At the GGA-PBE level, gallium-site boron in ordered Ga0.5Al0.5N (Pmc2_1) (substituted fraction x = 1/8) shows a unit-cell edge length a of 3.135 Å, a b-axis lattice constant of 5.416 Å, a lattice constant c of 5.077 Å, an avg. dopant–NN distance (4 neighbors) of 1.668 Å and a ΔV_atom/V_atom of -3.737 %.
According to GGA-PBE, the (110) surface of Hf2PtCu (P4/mmm) (4.7 Å film) has a mean nearest-neighbor separation of 2.691 Å, a slab thickness d between the centres of the outermost atoms of 2.355 Å and a shortest interatomic contact of 2.683 Å.
According to SevenNet-0 (machine-learned potential), gallium-site silicon (site 1 of 2) in In2GaAs3 (P3m1) (substituted fraction x = 1/6) has an energy of substitution of 0.75 eV.
Experimentally, the (110) surface of ZnSe (F-43m) has an ionisation energy of 6.82 eV ((110) face). According to GGA-PBEsol, a cubic ZnSe(110) slab (8.0 Å slab) has an IP of 5.70 eV.
At the AM05 level, a neutral vacant zinc site in MnZnS2 (Cm) (periodic cell with 32 atoms) shows a calculated largest eigenvalue gap in the neighborhood of the Fermi level of 0.922 eV and a calculated gap between the highest occupied and lowest unoccupied levels of 0.000 eV.
According to HSE, a 2D sheet of BiSbI2Br4 has an IP of 7.17 eV.
At the PET-OMat-S+D3(BJ) (machine-learned potential) level, Al3Ga5Te2Se3S3 (P3m1) shows a C44 of 9.81 GPa, a largest normal-mode wavenumber at the simulation cell's Brillouin-zone center of 405.8 cm^-1 and an energy of mixing ΔE_mix (reference states: Ga8Te2Se3S3 and Al8Te2Se3S3, both in space group P3m1) of -11.46 meV per atom.
According to GGA-PBEsol, a PdAuSn2(10-10) slab (P-3m1) (10.8 Å slab) has a surface energy of 0.90 J/m^2.
At the GGA-PBE level, a BaSnS2(010) slab (P2_1/c) (18.7 Å slab) shows a surface energy of 0.19 J/m^2.
When bulk AgInS2 (Pna21) is measured, the band gap is 1.98 eV (300 K, polarized electroreflectance). According to r²SCAN, the (010) surface of AgInS2 (Pna21) (12.3 Å film) has a calculated min. direct gap of 1.451 eV.
According to r²SCAN, Sb substituting for Pb in Au2Pb (Fd-3m) (1 in 8) has a calculated gap between the highest occupied and lowest unoccupied levels of 0.000 eV.
According to MACE-MPA-0 (machine-learned potential), TiMoCo (Ima2) has a bulk modulus K of 192 GPa.
At the GGA-PBEsol level, PtPdSi2 (Pmn2_1) shows a ΔHf of -0.69 eV atom⁻¹.
According to PW91, MgZnSnO4 (Imma) (remark: doubtful) has a harmonic average of the effective mass of holes over crystal directions of 2.233 m_e.
According to GGA-PBE, carbon-site silicon in ScTaC2 (R-3m) (substituted fraction x = 1/14) has a unit-cell edge length a of 3.241 Å, a lattice constant c of 16.10 Å, an avg. dopant–NN distance (6 neighbors) of 2.460 Å and a ΔV_atom/V_atom of 3.638 %.
According to MACE-MPA-0 (machine-learned potential), ScGaN2 (P4/mmm) has an average volume per atom of 10.8 Å³ per atom.
According to LDA, a wurtzite ZnO(10-10) slab (P6_3mc) (5.6 Å slab) has a surface energy of 1.34 J/m^2.
At the PBE+D3(BJ) level, a 2D sheet of Si6As5P (remark: doubtful: it includes the strain energy of another functional's geometry) shows a ΔHf of 0.01 eV atom⁻¹.
At the PBE+D3(BJ) level, the (101) surface of BaCu2As2 (I4/mmm) (3.9 Å film) shows an electronic density of states near the Fermi level (within about 0.2 eV) of 0.339 states/eV per atom.
According to GGA-PBEsol, ZnInAlO4 (Imma) has a ΔHf of -2.09 eV atom⁻¹.
According to PET-OMAD-S (machine-learned potential), a Ge2Si3C3Sn2(11-20) slab (R3m) (7.3 Å slab) has a surface energy of 0.98 J/m^2.
According to PET-OMat-S+D3(BJ) (machine-learned potential), K2Ag2TiTe4 (P4_2/mcm) has a bulk modulus K of 25 GPa.
Experimentally, NaI (Fm-3m) has an electronic permittivity of 2.96 (squared refractive index extrapolated from visible to infinite wavelength) and a refractive index of 1.85 (single crystal). According to GGA-PBE, rock-salt NaI has a ⟨ε∞⟩ of 3.325, an isotropically averaged refractive index n(λ → ∞) of 1.823 and an extraordinary minus ordinary refractive index of 0.000.
At the Stillinger-Weber (force field) level, Hg4S2TeSe (Pm) shows a Voigt–Reuss–Hill shear modulus of 19.08 GPa, a polycrystalline Young's modulus (Hill) of 51.39 GPa, a largest normal-mode wavenumber at the simulation cell's Brillouin-zone center of 339.8 cm^-1, an energy of mixing ΔE_mix (reference states: Hg2SSe and Hg2STe, both in space group Pmn21) of 2.591 meV per atom, a polycrystalline Poisson's ratio ν (Hill average) of 0.347 and a speed of sound (longitudinal, polycrystalline) of 3.184 km/s.